DFT results

| compound | symmetry | case | functional | remark | result | experiment |
|---|---|---|---|---|---|---|
| (001) CaGa2Sn surface | Pnma, no. 62 | t_film = 11.3 Å | HSE06 | doubtful: it includes the strain energy of another functional's geometry | surface energy 0.53 J/m2 | - |
| ordered Sn0.0625Ge0.0625Si0.875 | R3m, no. 160 | Vac_Si^{0} center (site 9 of 14), periodic cell with 48 atoms | r2SCAN+rVV10 | - | calculated gap between filled and empty levels 0.000 eV | - |
| BaAuZnIn | R3m, no. 160 | Zn_Au^{0} center, periodic cell with 32 atoms | HSE06 | - | density of states within about 0.4 eV of the Fermi level 0.569 states/eV per atom | - |
| (100) SrNbIr surface | P4/nmm, no. 129 | t_film = 4.5 Å | PBEsol | - | density of states within about 0.2 eV of the Fermi level 1.511 states/eV per atom | - |
| Ba3SrPt | R-3m, no. 166 | La_Sr center, 1 of 7 replaced | vdW-DF-C09 | - | density of states within about 0.4 eV of the Fermi level 0.742 states/eV per atom | - |
| Au3GaSn | P21/m | (010) surface, 8.4 Å film | r2SCAN+SOC | doubtful: it includes the strain energy of another functional's geometry | surface energy 0.74 J/m2 | - |
| Ir2PdSi2 | P4/mbm | (100) surface, 14.0 Å film | HSE06 | - | work function 5.01 eV | - |
| Ca4H7F | P-43m | - | PBEsol | - | onset of strong absorption (10 per μm) 3.628 eV; reflectance at 589 nm 12.37 %; refractive index at 589 nm 2.081; extinction coefficient at 589 nm 0.085; refractive index at 193 nm 1.864; extinction coefficient at 193 nm 0.844 | - |
| delafossite AgAlO2 | R-3m | Ga substituting for Al, 1 in 7 | ωB97X | - | calculated widest gap near the Fermi level 7.812 eV; calculated gap between filled and empty levels 7.812 eV | undoped AgAlO2 (3-layer polytype, R-3m): band gap 3.2 eV (powder, diffuse reflectance) |
| Hf2PdH2 | I4/mmm, no. 139 | Vac_Hf^{0} center, periodic cell with 25 atoms | optB88-vdW | - | density of states within about 0.4 eV of the Fermi level 0.545 states/eV per atom | - |
| HfPdSn | P6_3mc, no. 186 | H_i^{0} center, periodic cell with 36 atoms | r2SCAN | - | density of states within about 0.4 eV of the Fermi level 0.224 states/eV per atom | - |
| Zr4N | Cmce, no. 64 | - | r2SCAN | - | formation energy -0.84 eV/atom | - |
| Y2SSe2 | Cmcm, no. 63 | - | r2SCAN+rVV10 | - | calculated widest gap near the Fermi level 0.849 eV; calculated gap between filled and empty levels 0.849 eV | - |
| HfH2Se2 | C2/m, no. 12 | - | PBEsol | doubtful: it relaxed to a cell whose proportions differ from the given one's by over 8% | lowest optical phonon at the zone centre (negative if imaginary) 48.81 cm⁻¹ | - |
| Sr2Pd4GeAs3 | C222, no. 21 | Na_Sr center, 1 of 6 replaced | HSE06 | - | density of states within about 0.4 eV of the Fermi level 0.410 states/eV per atom | - |
| InSn2Sb | I-42d, no. 122 | - | SevenNet-l3i5 (machine-learned potential) | - | volume 38.1 Å³/atom | - |
| Au6Cu2Ga | C2/m | neutral Cu vacancy, 36-atom cell | r2SCAN | - | density of states within about 0.4 eV of the Fermi level 0.277 states/eV per atom | - |
| Mg3PdAl3Ge2 | P-62m, no. 189 | - | PET-OMat-S (machine-learned potential) | - | shear modulus (Hill average) 32.26 GPa; Young's modulus (Hill average) 84.42 GPa; elastic constant C11 118.4 GPa; elastic constant C12 58.14 GPa; elastic constant C13 47.92 GPa; elastic constant C33 116.4 GPa | - |
| HgGa4As4Se | R3m | S substituting for Se, 1 in 4 | PBEsol | doubtful | substitution energy -0.19 eV | - |
| Zr3TiMo2N6 | P-1 | neutral N vacancy (next to 2 Mo, 1 Ti and 3 Zr), 36-atom cell | r2SCAN | - | density of states within about 0.4 eV of the Fermi level 0.391 states/eV per atom | - |
| Sn3Si5Ge8 | Pm | Sb substituting for Sn (site 1 of 3), 1 in 6 | r2SCAN | - | lattice constant a 7.062 Å; lattice constant b 4.072 Å; lattice constant c 13.58 Å; mean distance from the doped site to its 4 nearest neighbours 2.657 Å; change in volume per atom 0.423 % | - |
| MgGaAlSe2Te2 | C2, no. 5 | - | r2SCAN | - | shear modulus (Hill average) 18.91 GPa; Young's modulus (Hill average) 47.93 GPa; Poisson's ratio (Hill average) 0.267; longitudinal speed of sound in a polycrystal 3.696 km/s; transverse speed of sound in a polycrystal 2.083 km/s; elastic Debye temperature 224.4 K | - |
| (010) Cs2TiF4Cl2 surface | C2/m, no. 12 | t_film = 3.4 Å | r2SCAN | doubtful: it includes the strain energy of another functional's geometry | surface energy 0.14 J/m2 | - |
| (10-10) CaCu2Ge surface | P6_3/mmc, no. 194 | t_film = 7.1 Å | PBEsol | doubtful: this method may have relaxed the cell to another structure than the given one | density of states within about 0.2 eV of the Fermi level 0.531 states/eV per atom | - |